| Formula | Symmetry | System | Theory | Remark | Result | expt. |
|---|---|---|---|---|---|---|
| Na$_{2}$H(BH$_{4}$) | R3m, no. 160 | - | DFT-r2SCAN | - | volume per atom 10.7 A^3/atom | - |
| BYF | I222, no. 23 | - | DFT-r2SCAN | - | volume per atom 13.7 A^3/atom | - |
| Mg4ZnO5 | C2/m | - | G0W0@r2SCAN | - | minimum direct G0W0 band gap (r2SCAN starting point) 7.01 eV; lowest direct bandgap relative to the fundamental bandgap (one-shot GW from r2SCAN) 0.53 eV | - |
| NdCu3Fe4O12 | Im-3 | - | r2SCAN+U | - | volume per atom 10.2 A^3/atom | volume = 10.06 Å³/atom (100 K, diffraction) |
| bismuth ruthenium oxide BiRu$_{2}$O$_{6}$ | P-31m, no. 162 | - | DFT-r2SCAN | - | G 63 GPa; E 166 GPa | - |
| Ga8O5(BO4)(BO3)3 | Cm | (20-1) surface | DFT-r2SCAN | may be polar | surface energy γ 0.80 J m-2 | - |
| K$_{3}$SiTe$_{3}$(010) surface | C2/m, no. 12 | - | DFT-r2SCAN | - | surface energy γ 0.23 J m-2 | - |
| calcium magnesium hydride Ca$_{4}$Mg$_{3}$H$_{14}$ | P-62m, no. 189 | - | DFT-r2SCAN | - | G 35 GPa; E 85 GPa | - |